Calculated properties

Si2GeSn [P-4m2] ((001) biaxial strain, ε = -2.4%) was studied in DFT (PBE) (remark: without LO-TO splitting), where its maximum zone-center phonon frequency (no LO-TO splitting) equals 380 cm-1.

Within DFT (PBE), SiGe [Pm] ([010] axis strained uniaxially by -0.8%) is found to have an atomic volume of 21.9 Å^3/atom.

GeBiSb3S7 [P3m1] was studied in r2SCAN+rVV10, where its calculated band gap equals 0.60 eV.

ZrTiSe4 [P2/c] was studied in DFT (PBEsol), where its atomic volume equals 23.3 Å^3/atom. Experiment gives ZrTiSe4 (P2/m) a volume of 23.13 Å³/atom (diffraction).

Within r2SCAN meta-GGA, BaCo3Ru4O12 [Im-3] is found to have a largest on-site spin moment of 1.690 μ_B.

Lu2GaAlO6 [R3] was studied in DFT (PBEsol), where its atomic volume equals 10.5 Å^3/atom.

Within DFT (PBE), TiRu3Al2 [P-3m1] is found to have an E_f of -0.73 eV/atom.

Within DFT (PBE), HfZr3O8 [R-3m] is found to have an E_f of -3.41 eV/atom.